With r²SCAN, we obtain for Y4Cu3Ga in Pmm2 an energy of formation of -0.34 eV/atom.

Calculations on trigonal Pd4Cu3Al2 in #164 with r²SCAN yield an energy of formation of -0.54 eV/atom.

With r²SCAN, we obtain for KCu2InF8 in I422 an energy of formation of -2.36 eV/atom.

Calculations on orthorhombic HfNi6Ga6 in #71 with r²SCAN yield an energy of formation of -0.43 eV/atom.

Calculations on rhombohedral Cr2Se3 (chromium(III) selenide) in #167 with r²SCAN yield an energy of formation of -0.82 eV/atom. Experiment gives Cr2Se3 (γ) a formation enthalpy of -246.7 kJ/mol (298 K).

Calculations on tetragonal SrMgAu2Ga in #119 with r²SCAN yield an energy of formation of -0.66 eV/atom.

Calculations on monoclinic Sc3CuGe3 in #12 with r²SCAN yield an energy of formation of -0.78 eV/atom.

With r²SCAN, we obtain for tetragonal LiCu2AsSe4 in #121 an energy of formation of -0.41 eV/atom.

With r²SCAN, we obtain for CaAg4Al8 in I4/mmm an energy of formation of -0.13 eV/atom.

With r²SCAN, we obtain for Ca2PtSnO6 in P21/c an energy of formation of -2.11 eV/atom.

With r2SCAN+U, we obtain for monoclinic Li3BiMnO6 in #5 an energy of formation of -1.78 eV/atom.

With r²SCAN, we obtain for orthorhombic GdNi in #63 an energy of formation of -0.32 eV/atom. As measured, GdNi (Cmcm) has a formation enthalpy of -60.6 kJ/mol, or -0.314 eV/atom (powder, direct synthesis calorimetry).

With r²SCAN, we obtain for hexagonal Nb2FeGa3 in #194 an energy of formation of -0.34 eV/atom.

With r2SCAN+rVV10, we obtain for orthorhombic RbLuBeSe3 in #63 an energy of formation of -1.61 eV/atom.

Calculations on monoclinic LiWBr6 in #12 with r2SCAN+U+rVV10 yield an energy of formation of -0.77 eV/atom.

With r²SCAN, we obtain for orthorhombic WCr3B4 in #44 an energy of formation of -0.41 eV/atom.

Calculations on C15H11CrNO3 in P-1 with r2SCAN+rVV10 yield an energy of formation of -0.19 eV/atom.

Calculations on orthorhombic LaBiSe3 in #62 with r2SCAN+rVV10 yield an energy of formation of -1.38 eV/atom.

Calculations on monoclinic RbYHg2F8 in #12 with r²SCAN yield an energy of formation of -2.75 eV/atom.

With r2SCAN+rVV10, we obtain for Ba3Si2As4 in C2/c an energy of formation of -0.91 eV/atom.

With r²SCAN, we obtain for orthorhombic Li2Ga in #63 an energy of formation of -0.32 eV/atom. Experiment gives it a formation enthalpy of -73.8 kJ/mol (by direct reaction calorimetry).

With r²SCAN, we obtain for rhombohedral AcRhH6 in #166 an energy of formation of -0.57 eV/atom.

With r²SCAN, we obtain for hexagonal ThNi2Al3 in #191 an energy of formation of -0.67 eV/atom.

With r2SCAN+rVV10, we obtain for trigonal BaTi8S16 in #164 an energy of formation of -1.64 eV/atom.